Relaxed structures from a DFT study of C on As's site in As2Te3 (C2/m)

They can include metastable forms and reference structures, such as a clean host or a free molecule. Learned potentials proposed many of the starting structures, and made any amorphous part.

A periodic cell (As19CTe30, charge +1), relaxed in r2SCAN+rVV10 with forces of up to 0.15 eV/Å left:
50
Lattice="-0.8559 0 9.9521 7.3066 -10.0542 0.0239 7.3066 10.0542 0.0239" pbc="T T T"
Te 5.416 -6.059 0.406
Te 5.344 -2.012 0.404
Te 12.644 0.003 0.359
Te 5.344 2.025 0.394
Te 5.416 6.063 0.399
As 2.819 -2.068 1.338
As 2.822 2.073 1.338
As 10.098 0.002 1.428
As 10.187 -4.015 1.459
As 10.185 4.017 1.463
Te 7.424 0.003 2.719
Te 7.504 -4.105 2.81
Te 7.497 4.116 2.811
Te 7.5 -8.27 2.996
Te 7.499 8.282 2.994
Te 3.69 -3.969 3.317
C 1.246 0.005 3.31
Te 3.695 3.972 3.315
Te 10.905 -2.032 3.429
Te 3.287 0.002 3.428
Te 10.901 2.037 3.433
As 8.431 -2.005 4.222
As 8.425 2.012 4.222
As 8.629 -6.03 4.342
As 8.623 6.035 4.342
As 5.289 -6.037 5.766
As 12.52 0.007 5.769
As 5.286 6.041 5.76
As 5.407 -1.99 5.879
As 5.399 1.992 5.874
Te 10.101 -4.056 6.588
Te 2.89 -2.006 6.576
Te 10.059 0.008 6.631
Te 2.881 2.006 6.576
Te 10.105 4.068 6.595
Te 6.257 -8.055 7.241
Te 6.256 8.058 7.233
Te 6.337 -4.068 7.312
Te 6.326 4.067 7.308
Te 6.347 0.002 7.448
As 3.583 -4.039 8.521
As 3.574 4.047 8.511
As 10.891 -1.987 8.62
As 3.584 0.002 8.601
As 10.888 1.997 8.622
Te 1.027 0.002 9.527
Te 8.365 -6.006 9.581
Te 8.369 6.008 9.58
Te 8.353 -2.016 9.659
Te 8.351 2.021 9.659
